First-principles data

| Compound | Symmetry | System | observed | Functional | Result |
|---|---|---|---|---|---|
| AlNZr₂ MAX phase | - | +0.8% equibiaxial strain in (0001) | - | PET-MAD-S 1.6 (machine-learned potential) | strain energy 1.871 meV atom⁻¹; average in-plane normal stress (+ tensile, − compressive) 2.243 GPa |
| GeSe₂ | - | nanosheet | - | DFT-PBE | calculated E_gap 0.56 eV |
| CoCu | Pm-3m, no. 221 | - | - | DFT-PBEsol | near-Fermi-level density of states (DOS, window half-width ≈ 0.2 eV) 0.848 states/eV per atom; mean Fermi velocity ⟨vF⟩ 3.171 10⁵ m/s; spin polarization ratio near the Fermi energy -71.95 %; largest atomic spin magnetic moment 1.407 μ_B; relative energy vs. the P-6m2 polymorph 115.0 meV atom⁻¹ |
| KNb₂O₆Y | P4/mmm, no. 123 | - | - | DFT-PBE | near-Fermi-level density of states (DOS, window half-width ≈ 0.2 eV) 0.311 states/eV per atom |
| PtS2 | - | sheet | - | DFT-PBE | calculated direct band gap 1.862 eV |
| O₄TaY | P-4m2, no. 115 | - | - | r²SCAN+D3(BJ) | lowest zone-centre optic mode frequency (negative when imaginary) -175.8 cm^-1 |
| ordered Sc₀.₈Al₀.₂N | R-3m, no. 166 | - | - | DFT-PBE | B0 206 GPa |
| CaMgS2 | R-3m | - | - | DFT-PBE | atomic volume 20.5 Å³ per atom |
| GeSiV | Fdd2, no. 43 | [100] axis strained uniaxially by +1.5% | - | PET-OMat-S (machine-learned potential) | strain energy 2.272 meV atom⁻¹; σ (uniaxial, tension positive) 3.457 GPa |
| Sr4Al2TaNbO12 | I4/mmm | - | - | DFT-PBE | heat of formation -2.97 eV/atom |
| AsI₂KSr₂ | P-6m2, no. 187 | - | - | DFT-PBEsol | lowest zone-centre optic mode frequency (negative when imaginary) 44.40 cm^-1 |
| Mo₂N₅Ti₂V | I4mm, no. 107 | - | - | RPBE | near-Fermi-level density of states (DOS, window half-width ≈ 0.2 eV) 0.492 states/eV per atom |
| rutile GeO₂ | - | -0.5% equibiaxial strain in (001) | unstrained GeO2 (P42/mnm): volume 9.21 Å³/atom (diffraction) | DFT-PBE | atomic volume 9.7 Å³ per atom |
| Ge₄SiSn | Imm2, no. 44 | -2% equibiaxial strain in (001) | - | DFT-PBEsol | atomic volume 23.7 Å³ per atom |
| Y3Fe3Sb4 | Fdd2 | - | - | DFT-PBE | heat of formation -0.46 eV/atom |
| HgS₄Se₄Zn₇ | Pm, no. 6 | +2% equibiaxial strain in (001) | - | PET-MAD-S 1.6 (machine-learned potential) | strain energy 6.763 meV atom⁻¹; average in-plane normal stress (+ tensile, − compressive) 2.414 GPa |